Simulation summary

crystal  symmetry  system  method  remark  computed band gap [eV]  expt.
BaPbSn2O6  Amm2, no. 38  -4.5% biaxial strain in the (100) plane  WC  -  1.70  -
Sr2ZrTiO6  P4/mmm, no. 123  -  HSEsol  -  3.28  -
HfTi2Se6  -  free-standing 2D crystal  HSEsol  doubtful: the step to a band edge, which was taken from another method's bands, may not hold here  0.21  -
Al3Ga3WO12  R3, no. 146  at 3 GPa  PBEsol  -  3.08  -
ZnIn2GeO6  P-6m2  on the lattice of ZnIn2SnO6  HSEsol  -  0.36  -
ScGe2SbTe5  P3m1, no. 156  -2% biaxial strain in the (0001) plane  GLLB-SC  -  0.62  -
GeBiSbTe4  R3m, no. 160  -  optB88-vdW  -  0.35  GeBiSbTe4 (trigonal, R-3m): band gap = 0.2 eV
WTiO4  Cmmm, no. 65  -  TPSS  -  0.00  -
InAl3O6  R3, no. 146  -  HSE06@PBE  -  5.47  -
ZrSnO4  P-4m2  -  HSE06@PBE  -  3.12  -
InGa3Te4  P3m1, no. 156  -  HSE06+D3(BJ)  -  0.81  -
TiSi2C3  I-4m2, no. 119  -2% biaxial strain in the (001) plane  HSEsol  -  1.49  -
zinc-blende BP  -  -  HSE06  -  2.07  band gap = 2.0 eV (300 K)
Sn2GeSiO8  P3m1, no. 156  -  PBEsol  -  1.78  -
Sn5S7Se3  P3m1, no. 156  P3m1 order with 10% unlike pairs  r²SCAN+D3(BJ)  -  0.91  Sn5S7Se3 (alloy, P-3m1): band gap = 1.8 eV (indirect absorption edge at 5-300 K)
Pt2Si3  P6_3/mmc, no. 194  +2.4% biaxial strain in the (0001) plane  PBEsol  -  0.00  -